strontium hexafluoroplumbate(IV) [R-3] by DFT (r2SCAN) => average electron effective mass 1.07 m0
Cd6SeTe5 [R3] by MACE-MPA-0+D3(BJ) (machine-learned potential) => cell volume per atom 34.0 A^3/atom
FeB-type titanium monoboride by DFT (PBEsol) => lowest zone-center optical phonon frequency (negative if imaginary) 254.9 1/cm
AgCuAl [P-3m1] by HSE12 => DOS within ~0.2 eV of EF 0.159 states/eV per atom
ZrPtPdZn [Imm2] by DFT (PBEsol) => bulk elastic modulus 176 GPa
chalcopyrite zinc silicon diarsenide [I-42d] by DFT (r2SCAN) => lowest zone-center optical phonon frequency (negative if imaginary) 81.22 1/cm, average κL at 300 K 21.70 W/(m K), 300 K lattice thermal conductivity (LTC) transverse to the c axis 21.91 W/(m K), lattice contribution to the c-axis thermal conductivity at 300 K 21.27 W/(m K), orientation-averaged phonon thermal conductivity at 300 K for isotopically pure material 22.58 W/(m K) [experiment: thermal conductivity 14 W/(m K) (300 K), thermal conductivity 14 W/(m K) (298 K)]
Ag3VTe4 [P-43m] by DFT (r2SCAN) => ΔHf -0.20 eV per atom
MgIn2SnS4 [I-42m] by hybrid DFT (HSE06) => calculated Eg 0.71 eV
Pt2Zn2Ga [P-3m1] by r2SCAN+SOC => cell volume per atom 16.1 A^3/atom
RbAgSc2S4 [P-6m2] by DFT (r2SCAN) => cell volume per atom 21.9 A^3/atom
Mn2FeSn3 [Cmmm] by SevenNet-0 (machine-learned potential) => lowest zone-center optical phonon frequency (negative if imaginary) 54.29 1/cm
NaAg4Cl5 [I4/mmm] by GFN1-xTB (tight binding) (remark: without LO-TO splitting) => highest phonon wavenumber at q = 0 (without LO–TO splitting) 231 1/cm
titanium nitride bromide [R-3m], -3% [11-20] uniaxial strain, lateral dimensions fixed by MACE-MPA-0+D3(BJ) (machine-learned potential) => elastic strain energy 6.792 meV/atom, uniaxial stress (tension positive) -4.578 GPa
polonium(IV) oxide [Fm-3m], +3% biaxial strain in (001), no Poisson relaxation by DFT (PBEsol) => calculated Eg^dir 2.088 eV
Li2ZrSe3 [C2/m] by DFT (PBEsol) => frequency of the highest optical mode at Γ in the computed cell 299.0 1/cm, orientationally averaged effective hole mass (harmonic average) 0.377 m0
In3AlBi4 [R3m] by optB88-vdW => DOS within ~0.2 eV of EF 0.098 states/eV per atom
ordered CdS0.125Se0.875 [P3m1] by DFT (r2SCAN) (remark: without LO-TO splitting) => highest phonon wavenumber at q = 0 (without LO–TO splitting) 279 1/cm
AgPt [P4/nmm] by SCAN => cell volume per atom 15.7 A^3/atom
Heusler ZrAu2In by vdW-DF2 => DOS within ~0.2 eV of EF 0.473 states/eV per atom
VMn2 [I4/mmm] by hybrid DFT (HSE06) => elastic constant C13 138.7 GPa, elastic constant C33 544.9 GPa, elastic constant C44 135.1 GPa, Poisson's ratio νH in the Hill approximation 0.252, polycrystalline longitudinal sound velocity 7.701 km s⁻¹, isotropic aggregate VS 4.436 km s⁻¹
ordered W0.75Mo0.25SeTe [Pmm2] by HSE12s => calculated Eg 1.24 eV
Sn4Zn2S3Se3 [P3m1] by DFT-LDA => calculated Eg 0.27 eV
Al2CS [I-42d] by PET-OMat-S+D3(BJ) (machine-learned potential) => elastic constant C44 98.45 GPa, Poisson's ratio νH in the Hill approximation 0.256, polycrystalline longitudinal sound velocity 8.804 km s⁻¹, isotropic aggregate VS 5.045 km s⁻¹, θD from the mean sound velocity 675.3 K
Y2NiSi [Amm2], in the Y2IrSi lattice by DFT (r2SCAN) => average distance from each atom to its closest neighbor 2.691 Å, average of the 2 shortest interatomic distances from the Ni site 2.397 Å